First-principles data

orthorhombic ZnPbGeO4 (#26) was studied in DFT-LDA, where its volume equals 12 Å³/atom.
Experimentally, ZnO (P63mc) has a volume of 11.80 Å³/atom (diffraction). Within r²SCAN-L, zinc monoxide is found to have a volume of 12 Å³/atom.
monoclinic Ge4Si3C (#6) ((100) in-plane biaxial strain of -1.2%) was studied in r²SCAN, where its volume equals 18 Å³/atom.
Within HSE, orthorhombic Y2RuP (#38) is found to have a volume of 21 Å³/atom.
Within BEEF-vdW, tetragonal Ta4NiCo (#97) is found to have a volume of 16 Å³/atom.
rhombohedral CdAlPSe (#160) was studied in r²SCAN+D3(BJ), where its volume equals 24 Å³/atom.
rhombohedral TiPdS2 (#166) was studied in AM05, where its volume equals 17 Å³/atom.
Within MACE-MPA-0 (machine-learned potential), δ-Al3Ni2 (#164) (ε_[11-20] = -1%, uniaxial) is found to have a volume of 14 Å³/atom.
LiCNS (R3m) was studied in DFT-LDA, where its volume equals 19 Å³/atom.
BaMg3La2 (P4/mmm) (-3% uniaxial strain along [110]) was studied in HSE, where its volume equals 34 Å³/atom.
Within rMS-RPBEl, monoclinic MgPb2SnS4 (#12) (at 3 GPa) is found to have a volume of 23 Å³/atom.
La3Tl3S3TeSe2 (Cm) was studied in r²SCAN+SOC, where its volume equals 32 Å³/atom.
orthorhombic ordered KLi2As0.5Sb0.5 (#25) was studied in PET-MAD-S 1.6 (machine-learned potential), where its volume equals 25 Å³/atom.
In the lab, PdCu (Pm-3m) shows a volume of 13.34 Å³/atom (diffraction). Within OFR2, B2 PdCu (#221) is found to have a volume of 13 Å³/atom.
Within r²SCAN, In2STe2 (Cm) is found to have a volume of 34 Å³/atom.
tetragonal In4NAs2Sb (#121) (at 0.5 GPa) was studied in GGA-PBEsol, where its volume equals 25 Å³/atom.